With SevenNet-l3i5 (machine-learned potential), we obtain for LuGaO3 (C2/m) (remark: without LO-TO splitting) a highest zone-center phonon frequency of 688 cm-1.
Calculations on ideal beta-cristobalite GeO$_{2}$ (Fd$\bar{3}$m, no. 227) with DFT-PBE (remark: without LO-TO splitting) yield a highest zone-center phonon frequency of 1054 cm-1. In experiments on GeO2 (rutile-type, P42/mnm), the highest zone-centre phonon is 873 cm⁻¹ (300 K, micro-Raman spectroscopy).
With PET-OMAD-S (machine-learned potential), we obtain for TaHf$_{7}$Si$_{8}$ (Pmmm, no. 47) (remark: without LO-TO splitting) a highest zone-center phonon frequency of 348 cm-1.
With DFT-PBEsol, we obtain for β-Si3N4 (P63/m) (-1.6% biaxial strain in the (0001) plane) (remark: without LO-TO splitting) a highest zone-center phonon frequency of 1066 cm-1. Measurements on unstrained Si3N4 (beta, P63/m) find a highest zone-centre phonon of 1045 cm⁻¹ (ceramic, 300 K, micro-Raman).